CsTl3Br4 (Pm-3m) / r²SCAN+rVV10 / ΔEf -1.17 eV per atom
Cu2GaAlSe4 (Pc) / DFT (r2SCAN) / ΔEf -0.66 eV per atom
KCN3 (P1) / hybrid DFT (HSE06) / ΔEf -0.15 eV per atom
Nb2O5 (C2) / DFT (r2SCAN) / ΔEf -2.54 eV per atom; vs experiment: Nb2O5 (phase not stated): formation enthalpy = -1940 kJ/mol (298 K)
infinite-layer SrFeO2 (P4/mmm) / r²SCAN+U / ΔEf -2.31 eV per atom
double perovskite Ca3WO6 / r²SCANh / ΔEf -3.05 eV per atom; vs experiment: formation enthalpy = -2930 kJ/mol, or -3.04 eV/atom (298 K, thermochemical tables)
Zn7Ga24O4N26 (Imm2) / DFT (r2SCAN) / ΔEf -0.65 eV per atom
Ca4LaBi3O (P4/mmm) / DFT (r2SCAN) / ΔEf -1.63 eV per atom